DFT results

With HSE06, we obtain for intermetallic MnRh<sub>2</sub>Cd<sub>4</sub> (P4/mmm) a formation energy of -0.15 eV/atom. Calculations on intermetallic SrGa<sub>2</sub> (P6/mmm) ([1-100] axis strained by +4.5%, remaining dimensions unchanged) with PBEsol+D3(BJ) yield a lowest optical phonon at the zone centre (negative if imaginary) of 70.63 cm⁻¹. With EAM (force field), we obtain for intermetallic Co<sub>3</sub>Pt<sub>2</sub>Ni<sub>3</sub> (R3m) (remark: without LO-TO splitting) a highest zone-center phonon frequency of 297 cm-1. Calculations on the aluminum gallium niobium oxide AlGaNb<sub>2</sub>O<sub>8</sub> (Cm) (-0.5% axial strain in the [001] direction) with r²SCAN yield a longest distance from O to its first shell of neighbours of 2.200 Å and a mean transverse strain of 0.154 %. With HSE06, we obtain for Mn2Ir2Co2GaSi (P-4m2) (+0.75% biaxial strain in the (001) plane) a calculated band gap of 0.00 eV. With r²SCAN, we obtain for BeAg2GeTe3S (P1) a hole mass (harmonic mean over directions) of 0.238 m_e and a median energy of the optical transitions of 3.798 eV. Calculations on CSi<sub>5</sub> (R32) (biaxial ε<sub>∥</sub> = -1%, (0001) plane) with GFN1-xTB (tight binding) yield an energy relative to the unstrained cell of 2.417 meV/atom and a mean in-plane stress, positive in tension of -2.239 GPa. With HSE06, we obtain for intermetallic Hf<sub>3</sub>Fe (Pm-3n) (remark: not the ground state) a volume of 20.3 Å³/atom. Calculations on the molybdenum niobium sulfide MoNbS<sub>4</sub> (Pmmn) with r²SCAN+D3(BJ) yield a formation energy of -1.16 eV/atom. Calculations on the zirconium cobalt arsenide Zr<sub>2</sub>CoAs<sub>2</sub> (P6<sub>3</sub>/mmc) with PET-OMat-S (machine-learned potential) (remark: without LO-TO splitting) yield a highest zone-center phonon frequency of 302 cm-1. With r²SCAN, we obtain for the silver indium tin antimonide Ag<sub>4</sub>InSn<sub>2</sub>Sb (Pmm2) (remark: doubtful: it relaxed to a cell whose proportions differ from the given one's by over 8%) a volume of 22.5 Å³/atom. With r²SCAN+D3(BJ), we obtain for PdS<sub>2</sub>Br<sub>6</sub> (P-1) a formation energy of -0.38 eV/atom. Calculations on CsBrCl<sub>2</sub> (P6<sub>3</sub>/mmc) with HSE06 yield a volume of 51.9 Å³/atom. In experiments on KTa0.5Nb0.5O3 (alloy), the refractive index is 2.275 (film, at 488 nm). With r²SCAN, we obtain for the potassium tantalum niobium oxide K<sub>2</sub>TaNbO<sub>6</sub> (Cm) (-1% axial strain in the [001] direction) a lowest optical phonon at the zone centre (negative if imaginary) of 94.28 cm⁻¹, a mean electronic relative permittivity of 4.856 and a long-wavelength refractive index (mean over directions) of 2.204. Calculations on intermetallic TaIrCo<sub>4</sub> (F-43m) (biaxial ε<sub>∥</sub> = +1.5%, (001) plane) with r²SCAN yield a calculated band gap of 0.00 eV. Calculations on MgSiO<sub>3</sub> ilmenite (biaxial ε<sub>∥</sub> = +3%, (11-20) plane) with mBJ yield a median energy of the optical transitions of 15.32 eV. With HSE06, we obtain for intermetallic Co<sub>2</sub>FeNi<sub>3</sub> (P4/mmm) a net magnetic moment of 1.49 μB/atom. Calculations on C<sub>6</sub>H<sub>4</sub>ClNO (P2<sub>1</sub>) (biaxial ε<sub>∥</sub> = -2%, (100) plane) with r²SCAN+D4 yield an energy relative to the unstrained cell of 0.534 meV/atom and a mean in-plane stress, positive in tension of -0.371 GPa. With PBEsol+SOC, we obtain for intermetallic FeGa<sub>2</sub>Al<sub>6</sub> (P-62m) (magnetic configuration: parallel) a net magnetic moment of 0.03 μB/atom. Measurements on CrB2 (P6/mmm) find an ordered moment of 0.5 μB (for Cr, in a cycloidal order, by neutron scattering, on a very thin sample). Calculations on AlB2-type CrB2 (P6/mmm) with WC yield a density of states within about 0.2 eV of the Fermi level of 0.806 states/eV per atom, a mean Fermi velocity of 2.783 10⁵ m/s, a spin polarisation near the Fermi level of 52.69 % and a largest spin moment on one atom of 1.110 μB. With SevenNet-0 (machine-learned potential), we obtain for Cu2TiSe2Te (Imm2) (+1.5% biaxial strain in the (001) plane) a volume of 24.3 Å³/atom. Calculations on Ta6C (P-31m) with HSEsol yield a calculated band gap of 0.00 eV. Calculations on LaYCu2Si2 (P-3m1) with optB86b-vdW+U yield a density of states within about 0.2 eV of the Fermi level of 0.336 states/eV per atom. Calculations on Ir3Zn4 (R-3m) with HSE06 yield an elastic constant C33 of 254.5 GPa, an elastic constant C44 of 33.54 GPa, a Poisson's ratio (Hill average) of 0.369, a longitudinal speed of sound in a polycrystal of 4.219 km/s, a transverse speed of sound in a polycrystal of 1.922 km/s and an elastic Debye temperature of 261.9 K.